FeV2 [P-3m1] (at the lattice parameters of V2Ru) was studied in DFT (r2SCAN), where its electronic DOS in a window of about ±0.2 eV centered on the Fermi energy equals 0.501 states/eV per atom.

KHI2 [I4/mcm] was studied in r2SCAN+D4, where its εs equals 9.

As measured, SnBaO3 (cubic perovskite, Pm-3m) has a smallest direct gap of 3.5 eV (approximate). SnBaO3 [C2/m] was studied in r2SCAN+D3(BJ), where its theoretical minimum direct energy gap equals 2.945 eV.

Within hybrid DFT (HSE06), Mo3V5 [Pmm2] is found to have an enthalpy of formation of -0.1 eV atom⁻¹.

Within MACE-MPA-0 (machine-learned potential), Rh2Zr [Fd-3m] is found to have a compression modulus of 171 GPa.

Ti2Ru3Bi2 [R3m] was studied in DFT (PBEsol), where its elastic stiffness coefficient c33 equals 257.8 GPa, its elastic stiffness coefficient c44 equals 65.69 GPa, its Poisson's ratio (Hill) equals 0.326, its longitudinal sound speed in the polycrystalline material equals 4.882 km/s, its polycrystalline transverse sound velocity equals 2.483 km/s and its ΘD (elastic) equals 319.2 K.

Zn3BeS2Te2 [Amm2] was studied in DFT (PBEsol), where its compression modulus equals 64 GPa.

Be2F3I [Cm] was studied in DD-RSH-CAM, where its theoretical minimum direct energy gap equals 8.505 eV.

GaSc3N4 [I4/mmm] (at 10 GPa) was studied in HSE12s, where its theoretical Eg equals 1.7 eV.

CdI2-type GeI2 (-0.75% (0001) biaxial strain) was studied in DFT (LDA), where its E_strain equals 0.710 meV atom⁻¹ and its avg. in-plane stress (+ = tension) equals -0.418 GPa.

VMnInCl6 [P312] was studied in DFT (PBEsol), where its compression modulus equals 19 GPa.

Within CHGNet 0.3.0 (machine-learned potential), Ga3AlPt4Ge4 [P-43m] (+2% [001] uniaxial strain) is found to have a volume per atom of 18 Å³ per atom.

Within hybrid DFT (HSE06), PdK2Se2 [Cmc21] is found to have a me* of 0.61 mₑ.

PbCdNa2O4 [I-42m] was studied in MACE-MPA-0 (machine-learned potential), where its enthalpy of formation equals -1.3 eV atom⁻¹.

Experimentally, unstrained Al2Ti (Cmmm) has a volume of 16.09 Å³/atom (diffraction). Within HSE03, h-Al2Ti (-3% (100) biaxial strain) is found to have a volume per atom of 15 Å³ per atom.

Y3RuAl3Sn2 [P-62m] was studied in DFT (r2SCAN), where its enthalpy of formation equals -0.8 eV atom⁻¹.